In the lab, LiCa3OsO6 (R-3c) shows an ordered moment of 2.2 μB (for Os, neutron powder diffraction). When LiCa3OsO6 (space group R-3c) is calculated with optB86b-vdW, the local spin moment on Os is 1.20 μ_B.